Calculated properties

[PBEsol] ordered In0.5Ga0.5N (space group P-4m2), +1% (110) biaxial strain: volume = 13.4 Å³ per atom
[PET-OMAD-S (machine-learned potential)] hcp Hf: volume = 21.7 Å³ per atom [experimental value: volume = 22.38 Å³/atom (diffraction)]
[GFN1-xTB (tight binding)] Al2GaP2As (space group I-4m2): volume = 21.8 Å³ per atom
[PBEsol] ordered In0.75Al0.25N (space group P3m1): volume = 14.2 Å³ per atom
[PBEsol] W2IrPt (space group Pmm2): volume = 14.9 Å³ per atom
[PET-OMat-S (machine-learned potential)] fcc Cu, pressure: 1.5 GPa: volume = 11.7 Å³ per atom [experimental value: Cu (Fm-3m) at ambient pressure: volume = 11.60 Å³/atom (diffraction)]
[rSCAN] body-centered cubic Li: volume = 21.3 Å³ per atom [experimental value: volume = 21.61 Å³/atom (293 K, diffraction)]
[r2SCAN+D4] rock-salt LiH: volume = 7.9 Å³ per atom [experimental value: volume = 8.16 Å³/atom (diffraction)]
[PBEsol] SrGaGeH (space group P3m1): volume = 18.6 Å³ per atom
[rev-vdW-DF2] SrCAs2 (space group R-3m): volume = 34.1 Å³ per atom
[PET-OMat-S (machine-learned potential)] Y2C (space group R-3m), +4.5% (0001) biaxial strain: volume = 24.4 Å³ per atom [experimental value: unstrained Y2C (R-3m): volume = 22.71 Å³/atom (diffraction)]
[PET-MAD-S 1.6 (machine-learned potential)] alpha-quartz SiO2 (space group P3121), +1.5% biaxial strain in the (0001) plane: volume = 13.0 Å³ per atom [experimental value: unstrained SiO2 (P3221): volume = 12.56 Å³/atom (diffraction)]
[r²SCAN] SrCd3O4 (space group Pm-3m): volume = 14.1 Å³ per atom
[PBE] Hf2Ge (space group I4/mcm), -2.4% (001) biaxial strain: volume = 19.0 Å³ per atom
[MACE-MPA-0 (machine-learned potential)] D022 TiAl3 (space group I4/mmm), -2% uniaxial strain along [110]: volume = 15.3 Å³ per atom
[PBEsol] B2 PdCu, pressure: 10 GPa: volume = 12.4 Å³ per atom [experimental value: PdCu (Pm-3m) at ambient pressure: volume = 13.34 Å³/atom (diffraction)]
[PET-OMat-S (machine-learned potential)] NbRuRhAl (space group P4mm): volume = 14.9 Å³ per atom
[GFN1-xTB (tight binding)] zinc-blende GaAs (space group F-43m), +2.4% uniaxial strain along [110]: volume = 24.3 Å³ per atom [experimental value: unstrained GaAs (F-43m): volume = 22.59 Å³/atom (diffraction)]
[PET-OMAD-S (machine-learned potential)] MgO (space group Fm-3m), +1.2% (001) biaxial strain: volume = 9.5 Å³ per atom [experimental value: unstrained MgO (Fm-3m): volume = 9.35 Å³/atom (300 K, diffraction)]
[vdW-DF-cx] CuGaSe2 (space group R-3m): volume = 23.4 Å³ per atom [experimental value: CuGaSe2 (I-42d): volume = 21.76 Å³/atom (293 K, diffraction)]
[MACE-MPA-0 (machine-learned potential)] zinc-blende TaN (space group F-43m): volume = 12.6 Å³ per atom [experimental value: TaN (P6/mmm): volume = 11.31 Å³/atom (diffraction)]
[PBE+D3] berndtite (SnS2) (space group P-3m1), -1% (0001) biaxial strain: volume = 23.1 Å³ per atom
[PBEsol] CSi3 (space group P3m1): volume = 14.3 Å³ per atom
[r²SCAN] half-Heusler TiRhSb (space group F-43m): volume = 19.0 Å³ per atom